{"formula": "CaPt2Al5", "sg": "Immm", "xc": "DFT-r2SCAN", "volume [Å³/atom]": 18.2}
{"formula": "tetragonal Rh3Zr2Mg", "sg": "#123", "xc": "DFT-r2SCAN", "volume [Å³/atom]": 16.9}
{"formula": "Ti2NiRu", "sg": "P4/mmm", "xc": "DFT-r2SCAN", "volume [Å³/atom]": 13.9}
{"formula": "trigonal YCaNaCl6", "sg": "#163", "xc": "r2SCAN+rVV10", "volume [Å³/atom]": 27.1}
{"formula": "tetragonal MnScSb2", "sg": "#129", "xc": "DFT-r2SCAN", "volume [Å³/atom]": 22.4}
{"formula": "monoclinic MnNa2S3", "sg": "#12", "xc": "DFT-r2SCAN", "volume [Å³/atom]": 18.8}
{"formula": "tetragonal Pd4Ti5P4", "sg": "#87", "xc": "DFT-r2SCAN", "volume [Å³/atom]": 14.5}
{"formula": "monoclinic AuAgSb4", "sg": "#14", "xc": "r2SCAN+rVV10", "volume [Å³/atom]": 25.2}
{"formula": "Ta2Nb6W", "sg": "P-1", "xc": "DFT-r2SCAN", "volume [Å³/atom]": 17.7}
{"formula": "monoclinic Hf2ON2", "sg": "#14", "xc": "DFT-r2SCAN", "volume [Å³/atom]": 11.7}
{"formula": "hexagonal CuZr5Sb3", "sg": "#193", "xc": "DFT-r2SCAN", "volume [Å³/atom]": 20.8}
{"formula": "monoclinic Tl5SbSe4", "sg": "#12", "xc": "r2SCAN+rVV10", "volume [Å³/atom]": 30.1}
{"formula": "LaMg5Sn2", "sg": "Immm", "xc": "DFT-r2SCAN", "volume [Å³/atom]": 25.8}
{"formula": "cubic PaFeRa2O6", "sg": "#225", "xc": "r2SCAN+U", "volume [Å³/atom]": 15.4}
{"formula": "hexagonal In3Cu2La", "sg": "#191", "xc": "DFT-r2SCAN", "volume [Å³/atom]": 21.4}
{"formula": "orthorhombic AlLaRaO4", "sg": "#19", "xc": "DFT-r2SCAN", "volume [Å³/atom]": 15.4}
{"formula": "orthorhombic In3Ag3Ba", "sg": "#59", "xc": "DFT-r2SCAN", "volume [Å³/atom]": 24.7}
{"formula": "tetragonal AgFr2F6", "sg": "#139", "xc": "DFT-r2SCAN", "volume [Å³/atom]": 22.0}
{"formula": "tetragonal Sn4CoSc", "sg": "#140", "xc": "DFT-r2SCAN", "volume [Å³/atom]": 21.8}
{"formula": "monoclinic MoO2ICl", "sg": "#9", "xc": "r2SCAN+rVV10", "volume [Å³/atom]": 22.7}
{"formula": "rhombohedral V6BaCs4O18", "sg": "#161", "xc": "DFT-r2SCAN", "volume [Å³/atom]": 19.4}
{"formula": "triclinic C7H8CuIN2O2", "sg": "#2", "xc": "r2SCAN+rVV10", "volume [Å³/atom]": 10.6, "measured": "volume = 11.41 Å³/atom (296 K, diffraction)"}
{"formula": "monoclinic Cu5Ge4", "sg": "#5", "xc": "DFT-r2SCAN", "volume [Å³/atom]": 14.7}
{"formula": "monoclinic SmPmCe2N4", "sg": "#10", "xc": "DFT-r2SCAN", "volume [Å³/atom]": 16.3}
{"formula": "triclinic TcCu2TlCl8", "sg": "#2", "xc": "r2SCAN+rVV10", "volume [Å³/atom]": 24.4}
{"formula": "orthorhombic PdSc3", "sg": "#62", "xc": "DFT-r2SCAN", "volume [Å³/atom]": 21.8}
{"formula": "orthorhombic Tl2KCl3", "sg": "#71", "xc": "r2SCAN+rVV10", "volume [Å³/atom]": 31.6}
{"formula": "orthorhombic MnPrSi2", "sg": "#63", "xc": "DFT-r2SCAN", "volume [Å³/atom]": 18.9}
{"formula": "orthorhombic AlPt2Ba5O11", "sg": "#62", "xc": "DFT-r2SCAN", "volume [Å³/atom]": 16.0}
{"formula": "monoclinic C14H8Cl2N4O2", "sg": "#12", "xc": "r2SCAN+rVV10", "volume [Å³/atom]": 11.3}
{"formula": "tetragonal Pd2Mg2Y", "sg": "#139", "xc": "DFT-r2SCAN", "volume [Å³/atom]": 20.1}
{"formula": "LaAsSe", "sg": "Pnma", "xc": "r2SCAN+rVV10", "volume [Å³/atom]": 25.5}